Calculated properties

Compound & Symmetry & Theory & Bulk modulus [GPa] & observed \\
\hline
Tc₂N & P6₃/mmc & r2SCAN meta-GGA & 366 & - \\
SiC & P6₃ & r2SCAN meta-GGA & 222 & SiC (phase not stated): bulk modulus = 213.1 GPa (ceramic, hot-pressed, sample density 3.177 g/cm3, ultrasonic) \\
InAl₄Bi₂Sb₃ & R3m & r²SCAN+rVV10 & 50 & - \\
GaAlSi2Se2 & P-3m1 & r²SCAN+D4 & 37 & - \\
monoclinic NaN₃ & - & r2SCAN meta-GGA & 26 & bulk modulus = 17.56 GPa (equation of state) \\
Sb(BO₃)(TeO₃) & P31c & r²SCAN+rVV10 & 70 & - \\
MgTi6In & Fm-3m & DFT (PBEsol) & 106 & - \\
MgIr8Al7 & R-3m & r2SCAN meta-GGA & 240 & - \\
Si₁₆C₁₇ & P31m & r2SCAN meta-GGA & 230 & - \\
PbSnS2 & P21/m & r²SCAN+rVV10 & 35 & - \\
Au₃Sn₂ & R-3m & r²SCAN+rVV10 & 88 & - \\
alpha′-Ga₂S₃ & Cc & r²SCAN+rVV10 & 42 & bulk modulus = 47 GPa (powder, high-pressure X-ray diffraction) \\
MgBeNH & R-3m & rev-vdW-DF2 & 57 & - \\
Nb₃VO₅ & P-1 & r²SCAN+U & 152 & - \\
Yb2Au3Al5 & Cmc21 & r2SCAN meta-GGA & 96 & - \\
SmIn2Ga3O9 & P63cm & r2SCAN meta-GGA & 181 & - \\